RbH3C4O4Cl4 [P-1] by HSE06+D3 -> total magnetic moment per atom 0.0 μB/atom
AlN [#129] by HSE06 -> calculated band-gap energy 4.5 eV [expt.: AlN (wurtzite, P63mc): band gap 6.2 eV (298 K)]
NaOH·H2O [#14] by r2SCAN+rVV10 -> calculated band-gap energy 5.0 eV
Ca2Mg7As3P3 [P31m] by HSE06 -> calculated band-gap energy 1.8 eV
WAl6 [#63] by r²SCAN -> cell volume per atom 17 Å³ per atom
Rb2PtS [#63] by HSE06 -> total magnetic moment per atom 0.0 μB/atom
VRu3Ir3 [#176], (0001) surface plane by r²SCAN -> WF 5.2 eV
3R-NbS2 [R3m] by vdW-DF-cx -> cell volume per atom 19 Å³ per atom
CsKSiAs2 [#12] by r2SCAN+rVV10 -> incompressibility 21 GPa
AlTe [#194], hydrogen interstitial defect (H_i) by r2SCAN+rVV10, against HSE06's band edges -> donor level below the CBM 0.83 eV, defect acceptor level above the valence band edge 0.64 eV, deepest defect level measured from the nearest band edge 0.64 eV, H⁺ interstitial formation energy at the valence band edge 0.70 eV
NiGaGe [R-3m] by r²SCAN -> cell volume per atom 15 Å³ per atom
Ru2AlSi2 [#123], (102) surface plane by r²SCAN -> surface energy 2.1 J/m²
LaMo6O12 [I4/m] by HSE06 -> calculated band-gap energy 0.0 eV
Mg24PN15 [#148], (0001) surface plane by r²SCAN -> surface energy 1.1 J/m²
3R-AgRhO2 by an optimally tuned hybrid with spin-orbit coupling -> calculated band-gap energy 1.6 eV [expt.: band gap 1.7 eV (powder, diffuse reflectance)]
monoclinic GaAlO3 [C2/m], V on Al's site by derived from HSE06, and from the study of a defect (r2SCAN, against HSE06's band edges) -> distance of the V acceptor transition level from the nearest band edge 0.40 eV
Ta8Mo4AsSe23 [Cm] by r2SCAN+rVV10 (remark: the magnetic order is undecided) -> largest local moment 0.07 μB, net magnetization 0.01 T, spin polarization ratio at the Fermi energy (absolute value) 38 %
Ni2PtGa [#123] by r²SCAN -> cell volume per atom 12 Å³ per atom
ScIrMo2O8 [#71] by r2SCAN+U -> calculated Eg^dir 0.35 eV
LiPt2Al [#139], (213) surface plane by r2SCAN+rVV10 -> surface energy 1.9 J/m²
Bi6CuZr6S19Cl5 [#31] by r2SCAN+rVV10 -> cell volume per atom 24 Å³ per atom
Na5InTe3 [#14] by HSE06 -> calculated band-gap energy 2.3 eV
Li2BeMo2Si3N8 [#194] by r2SCAN+rVV10, quasi-harmonic to first order -> αV/3 at 300 K (r2SCAN) 6.2 ×10⁻⁶ K⁻¹, average linear thermal expansion coefficient from 300 to 1000 K calculated with r2SCAN 8.2 ×10⁻⁶ K⁻¹, Grüneisen γ (300 K, r²SCAN) 1.29, r2SCAN thermal pressure coefficient at 300 K 3.49 MPa/K
KAcN2H2 [#8] by DD-r2SCANH with spin-orbit coupling -> DD-r²SCANH direct–fundamental gap difference Eg,dir − Eg 0.24 eV
K2BaO2 [R-3m] by r2SCAN+D4 -> cell volume per atom 23 Å³ per atom
Li2CuCl4 [#74] by HSE06 -> calculated Eg^dir 2.00 eV
Ta3Mo3N4 [#99] by r2SCAN+rVV10 -> calculated band-gap energy 0.0 eV
Bi7RuO8(NO3)8 [P2] by r2SCAN+rVV10 -> cell volume per atom 12 Å³ per atom
Nb5Ge4 [#1] by r²SCAN -> calculated band-gap energy 0.0 eV
LiTb2Ni2 [P4/mbm], (110) surface by RPBE (remark: on (110), next to Li, Ni and Tb) -> activation barrier Ea for N2(ads) dissociation calculated with the RPBE functional 0.66 eV, RPBE dissociative adsorption energy of N2 (adjacent fragments) -1.77 eV
Zn2NiO4 [Cmmm] by r²SCAN -> total magnetic moment per atom 0.1 μB/atom
Cs6Pb5InBr18 [#2] by r2SCAN+rVV10 -> incompressibility 19 GPa